Simulation summary

## Pm2SeO6 in P21/c, no. 14
the Hubbard-I limit (on PBEsol, with multiplets scaled to measurement) results
valence of the f ion in the Hubbard-I limit: 3
energy to transfer an electron from the valence band to the f shell (Hubbard-I): 5.2 eV